formula  symmetry  case  observed  method  result
Fe$_4$Hf$_3$V  P4/mmm  -  -  MACE-MPA-0 (machine-learned potential)  E$_{form}$ -0.23 eV atom⁻¹
Te2Se  R3m  at 1.5 GPa  -  r2SCAN+D3(BJ)  cell volume per atom 29.4 Å³ per atom
CoCu4In3  P3m1  -  -  MACE-MPA-0 (machine-learned potential)  lowest zone-center optical phonon frequency (negative if imaginary) 17.43 cm⁻¹
AgPdSn$_4$  P4/mmm  -  -  SCAN+rVV10  density of states N(E) averaged over approximately E$_F$ ± 0.2 eV 0.360 states/eV per atom
PbSn2Se3  Immm  -  -  r2SCAN+rVV10  cell volume per atom 27.5 Å³ per atom
D019 Fe$_3$Ge  -  -  volume 12.21 Å³/atom (diffraction)  LDA  cell volume per atom 11.0 Å³ per atom
cesium tetrafluoromanganate(II)  I4/mmm  -  -  HSE06  magnetization M 0.71 Bohr magnetons per atom
LuO$_6$SbZn$_2$  C2/m  -  -  r2SCAN  E$_{form}$ -2.15 eV atom⁻¹